Calculated properties

barium calcium telluride (Ba4CaTe5) in R-3m | MACE-MPA-0 (machine-learned potential) | Hill shear modulus: 19.11 GPa | aggregate Young's modulus Y (VRH): 47.63 GPa | single-crystal elastic constant C11: 53.87 GPa | single-crystal elastic constant C12: 16.51 GPa | single-crystal elastic constant C13: 22.16 GPa | single-crystal elastic constant C33: 52.47 GPa
TaRu3Al2 intermetallic in P4/mmm | r2SCAN meta-GGA | density ρ: 10.51 g/cm³ | mean distance to the closest neighbouring atom: 2.623 angstrom | unit cell dimension a: 3.071 angstrom | c-axis lattice parameter: 9.012 angstrom | average of the 14 shortest interatomic distances from the Al site: 2.803 angstrom
AlRuPdIn intermetallic in F-43m | HSE06 hybrid DFT | single-crystal elastic constant C44: 76.17 GPa | Poisson's ratio (Voigt–Reuss–Hill average): 0.354 | polycrystalline longitudinal sound velocity: 5.177 km/s | transverse wave speed c_T in a polycrystalline solid: 2.464 km/s | θ_D from elastic constants: 333.2 K
PtNi3 intermetallic in R-3m, strained +3% in shear between [1-100] and [0001] | r2SCAN meta-GGA | magnetic moment per atom: 0.65 μB per atom [experiment: unstrained Ni0.75Pt0.25 (alloy): saturation moment per atom 0.44 μB]
NbCuZn2 intermetallic in Cmmm | optB88-vdW | average DOS within approximately ±0.4 eV of the Fermi level: 0.417 states/eV per atom
tin zinc sulfide (SnZnS2) in P6_3mc | evGW@r2SCAN | computed electronic band gap: 1.32 eV
scandium indium nitride (ScIn2N3) in P-3m1, -2.25% (0001) biaxial strain | WC | computed electronic band gap: 1.12 eV
Cu5Ag intermetallic in P-6m2 | EAM (force field) | cell volume per atom: 13.1 Å^3/atom
c-titanium disulfide, -2.25% (110) biaxial strain | DFT (PBEsol) | cell volume per atom: 18.0 Å^3/atom [experiment: unstrained TiS2 (C2/m): volume 39.12 Å³/atom (diffraction)]
Rh2In3 in P-3m1, -2.4% uniaxial strain along [0001], other dimensions held | r2SCAN meta-GGA | average DOS within approximately ±0.2 eV of the Fermi level: 0.614 states/eV per atom | strain-induced change in total energy: 8.969 meV atom⁻¹ | uniaxial stress (tension positive): -6.620 GPa
Rb2PdF5 in P4/mmm, -1.2% biaxial strain in the (100) plane | r2SCAN meta-GGA | lowest zone-center optical phonon frequency (negative if imaginary): 62.30 cm-1
1T-SnSe2 in P-3m1 | r2SCAN+D3(BJ) | computed electronic band gap: 0.92 eV [experiment: band gap 0.97 eV (trigonal, indirect)]
Ag2AlBSe4 in I-4 | r2SCAN meta-GGA (remark: without LO-TO splitting) | highest-frequency Γ mode without LO–TO splitting: 537 cm-1
titanium zirconium niobium silicide (TiZrNb2Si2) in I4mm | DFT (PBEsol) | bulk modulus: 160 GPa
Sb2Se5Si2Te in P1 | r2SCAN+D3(BJ) | computed electronic band gap: 0.81 eV
niobium boride (NbB4) in P6_3/mmc | SevenNet-l3i5 (machine-learned potential) | bulk modulus: 254 GPa
STe5Ti3 in P3m1 | rVV10 | E_f: -0.78 eV per atom
tantalum selenide (Ta2Se) in P4/nmm, +1% (001) biaxial strain | rVV10 (remark: without LO-TO splitting) | highest-frequency Γ mode without LO–TO splitting: 206 cm-1
copper hafnium arsenide (Cu2HfAs2) in P-3m1 | MACE-MPA-0 (machine-learned potential) (remark: without LO-TO splitting) | highest-frequency Γ mode without LO–TO splitting: 222 cm-1
CsHKSb in P3m1 | DFT-LDA | E_f: -0.45 eV per atom
hafnium zirconium nitride (Hf2ZrN) in Cmmm, under uniaxial strain of +2.4% in the [010] direction | r2SCAN meta-GGA | average DOS within approximately ±0.2 eV of the Fermi level: 0.439 states/eV per atom | ⟨v_F⟩: 4.074 10⁵ m/s | strain-induced change in total energy: 6.861 meV atom⁻¹ | uniaxial stress (tension positive): 5.042 GPa
Ge3C in Imm2 | r2SCAN meta-GGA (remark: without LO-TO splitting) | highest-frequency Γ mode without LO–TO splitting: 568 cm-1
Ta2O5 (tantala) in Pbam | r2SCAN meta-GGA | cell volume per atom: 17.2 Å^3/atom [experiment: Ta2O5 (Pmmm): volume 12.73 Å³/atom (diffraction)]
In2BSb3 in P3m1 | SG4 | lowest zone-center optical phonon frequency (negative if imaginary): 19.17 cm-1
tantalum niobium antimonide (TaNb2Sb3) in Imm2, pressurized to 3 GPa | HSEsol | computed electronic band gap: 0.00 eV
TaNb3Mo4 intermetallic in Pmmm | DFT (PBEsol) | lowest zone-center optical phonon frequency (negative if imaginary): 92.93 cm-1
Al3Ga3InP4Sb3 in Cm, -3% (001) biaxial strain | HSE06 hybrid DFT | computed lowest direct bandgap: 0.846 eV | strain-induced change in total energy: 18.54 meV atom⁻¹ | average of the two in-plane principal stresses (tension taken as positive): -4.158 GPa
In2SiS in I-42d | GW (G0W0@PBE) | computed electronic band gap: 1.07 eV
thortveitite-type scandium pyrogermanate in C2/m | MACE-MPA-0+D3(BJ) (machine-learned potential) | lowest zone-center optical phonon frequency (negative if imaginary): -52.74 cm-1
NbP2 (niobium diphosphide) in Immm | MS0 | average DOS within approximately ±0.2 eV of the Fermi level: 0.117 states/eV per atom
Mo3AlGa2Sb3 in Fmm2, -1.6% biaxial strain in the (100) plane | PET-OMAD-S (machine-learned potential) | lowest zone-center optical phonon frequency (negative if imaginary): 104.8 cm-1
SiO2 (silica) in P1 | HSE06 hybrid DFT | computed lowest direct bandgap: 7.570 eV [experiment: SiO2 (P42/mnm): optical gap 8.75 eV (single crystal, 290 K, optical absorption threshold)]